{"compound": "(112̄0)-oriented TlBa₂PCl₂ surface", "space_group": "P6̄m2", "system": "4.4 Å thick layer", "method": "DFT (r2SCAN)", "surface energy [J m⁻²]": 0.4}
{"compound": "Li₄SrBi₂ intermetallic", "space_group": "R3̄m", "system": "(101̄0) surface, 6.9 Å thick layer", "method": "DFT (PBEsol)", "conduction band minimum below the vacuum level [eV]": 3.2}
{"compound": "Ru₂Ni₃CuAl₆ intermetallic", "space_group": "P4mm", "system": "neutral antisite Cu on the Al sublattice (Cu_Al) (site 1 of 6), relative to the pure elements, supercell of 48 atoms", "method": "hybrid DFT (HSE06)", "remark": "doubtful: it includes the strain energy of another functional's geometry", "defect formation enthalpy ΔHf [eV]": 3.1}
{"compound": "zirconium titanium nitride Zr₃TiN₄", "space_group": "P1̄", "system": "neutral vacant Zr site (Va_Zr) (site 2 of 2), relative to the pure elements, supercell of 32 atoms", "method": "PET-MAD-S 1.6 (machine-learned potential)", "defect formation enthalpy ΔHf [eV]": 2.6}
{"compound": "CoPS", "space_group": "Pca2₁", "method": "DFT (r2SCAN)", "a [angstrom]": 5.401, "b-axis length [angstrom]": 5.423, "unit-cell parameter c [angstrom]": 5.390}
{"compound": "ZnCd₅SeTe₅", "space_group": "Cm", "system": "Sb atom occupying a Te lattice site (Sb_Te) (site 1 of 5), site fraction 1/15", "method": "DFT (r2SCAN)", "a [angstrom]": 16.83, "b-axis length [angstrom]": 4.474, "unit-cell parameter c [angstrom]": 10.90, "mean dopant–neighbour distance over the 4 closest atoms [angstrom]": 2.718, "relative change in mean atomic volume [%]": -0.213}
{"compound": "EuZn2Sn2", "space_group": "P4/nmm", "observed": "a = 4.528, c = 11.37 Å (X-ray diffraction)", "method": "DFT (PBEsol)", "a [angstrom]": 4.528, "unit-cell parameter c [angstrom]": 11.13}
{"compound": "Sc2HfPt9", "space_group": "P4/mmm", "system": "neutral Pt vacancy (site 4 of 4), 24-atom cell, from the pure elements", "method": "r2SCAN-L", "remark": "doubtful: it includes the strain energy of another functional's geometry", "defect formation enthalpy ΔHf [eV]": 1.7}
{"compound": "(112̄0)-oriented Pb₂STe surface", "space_group": "R3m", "system": "8.5 Å thick layer", "method": "HISS", "calculated band gap [eV]": 2.0}
{"compound": "pyrite-type PbO2", "space_group": "Pa-3", "system": "Cu substituting for Pb, 1 in 8", "method": "DFT (r2SCAN)", "net magnetic moment of the simulation cell (spin only) [μB]": 0.969, "maximum atom-resolved spin moment [μB]": 0.578}
{"compound": "Nb4O5", "space_group": "P42/nmc", "system": "Zr substituting for Nb, 1 in 16", "method": "optPBE-vdW", "density of states within about 0.4 eV of the Fermi energy [states/eV per atom]": 0.326}
{"compound": "Ti2TaNbC2", "space_group": "P3m1", "system": "Hf substituting for Ta (site 1 of 2), 25% Hf", "method": "LDA+SOC", "density of states within about 0.4 eV of the Fermi energy [states/eV per atom]": 0.787}
{"compound": "(010)-oriented Zn₃S₂Te surface", "space_group": "Imm2", "system": "11.9 Å thick layer", "method": "DFT (PBEsol)", "valence band maximum below the vacuum level [eV]": 5.1}
{"compound": "niobium molybdenum silicide NbMoSi", "space_group": "P6̄2m", "system": "(101̄0) surface, 11.9 Å thick layer", "method": "hybrid DFT (HSE06)", "electron work function [eV]": 4.3}
{"compound": "RuRh4", "space_group": "I4/m", "system": "(001) surface, 7.5 Å film", "method": "DFT (LDA)", "remark": "doubtful: it includes the strain energy of another functional's geometry", "surface energy [J m⁻²]": 3.2}
{"compound": "LaNi₃Zn₂ intermetallic", "space_group": "Cmcm", "system": "(110) surface, 18.4 Å thick layer", "method": "DFT (r2SCAN)", "electron work function [eV]": 3.4}
{"compound": "hafnium titanium chromium nitride HfTi₂Cr₂N₅", "space_group": "R3m", "method": "hybrid DFT (HSE06)", "maximum atom-resolved spin moment [μB]": 2.511}
{"compound": "scandium zinc selenide Sc₆ZnSe₅", "space_group": "C2/m", "method": "DFT (r2SCAN)", "density of states within about 0.4 eV of the Fermi energy [states/eV per atom]": 0.404}
{"compound": "FeC₆Sn₂N₆", "space_group": "P3̄", "system": "2D slab, 1 layer thick", "method": "rev-vdW-DF2+U", "valence band maximum below the vacuum level [eV]": 6.0}
{"compound": "V₂Ru intermetallic", "space_group": "P3̄m1", "system": "(112̄0) surface, 8.4 Å thick layer", "method": "r2SCAN+D3(BJ)-ATM+SOC", "surface energy [J m⁻²]": 3.3}
{"compound": "rubidium potassium fluoride Rb₄KF₅", "space_group": "I4/m", "system": "(001) surface, 11.1 Å thick layer", "method": "DFT (r2SCAN)", "valence band maximum below the vacuum level [eV]": 6.1}
{"compound": "MgTiAu₄ intermetallic", "space_group": "P4/mmm", "system": "(110) surface, 7.2 Å thick layer", "method": "HSE12s", "remark": "doubtful: it includes the strain energy of another functional's geometry", "surface energy [J m⁻²]": 1.1}
{"compound": "barium calcium iron nitride BaCaFeN₂", "space_group": "C2/m", "system": "(010) surface, 4.9 Å thick layer", "method": "DFT (r2SCAN)", "remark": "not the ground state", "calculated band gap [eV]": 0.0}
{"compound": "Mg3Ag7Ga2", "space_group": "I4/mmm", "method": "DFT (PBEsol)", "density of states within about 0.4 eV of the Fermi energy [states/eV per atom]": 0.265}
{"compound": "CaRuGa₂ intermetallic", "space_group": "Pnma", "system": "(100) surface, 11.0 Å thick layer", "method": "hybrid DFT (HSE06)", "remark": "doubtful: it includes the strain energy of another functional's geometry", "surface energy [J m⁻²]": 1.3}
{"compound": "Ta2VFe", "space_group": "Fm-3m", "system": "(110) surface, 8.7 Å film", "method": "hybrid DFT (HSE06)", "density of states within about 0.2 eV of the Fermi energy [states/eV per atom]": 0.550}
{"compound": "CaPt₂Ga₂ intermetallic", "space_group": "P4/nmm", "system": "neutral vacant Ca site (Va_Ca), relative to the pure elements, supercell of 30 atoms", "method": "DFT (PBEsol)", "defect formation enthalpy ΔHf [eV]": 3.4}
{"compound": "Cu₂Te₂O₅Cl₂", "space_group": "P4̄", "observed": "ordered moment = 0.88 μB (single crystal, for Cu, 2 K, single-crystal neutron diffraction with polarimetry)", "method": "WC", "remark": "not the ground state", "maximum atom-resolved spin moment [μB]": 0.559}
{"compound": "Fr3KBr4", "space_group": "Cmmm", "method": "DFT (r2SCAN)", "polycrystalline shear modulus in the Voigt-Reuss-Hill approximation [GPa]": 5.45, "Hill Young's modulus EH [GPa]": 14.25, "Hill-averaged Poisson ratio": 0.308, "longitudinal sound speed in the polycrystalline material [km s⁻¹]": 2.101, "transverse wave speed cT in a polycrystalline solid [km s⁻¹]": 1.107, "Debye temperature (elastic) [K]": 101.4}
{"compound": "VNi intermetallic", "space_group": "P4/nmm", "system": "Co atom occupying a Ni lattice site (Co_Ni), site fraction 1/16", "method": "rMS-RPBEl", "density of states within about 0.4 eV of the Fermi energy [states/eV per atom]": 0.873}
{"compound": "Ti₄MoAl₃ intermetallic", "space_group": "P4/mmm", "method": "DFT (r2SCAN)", "density of states within about 0.4 eV of the Fermi energy [states/eV per atom]": 0.773}
{"compound": "UB12", "space_group": "Fm-3m", "system": "(001) surface, 11.1 Å film", "method": "DFT (r2SCAN)", "density of states within about 0.2 eV of the Fermi energy [states/eV per atom]": 0.334}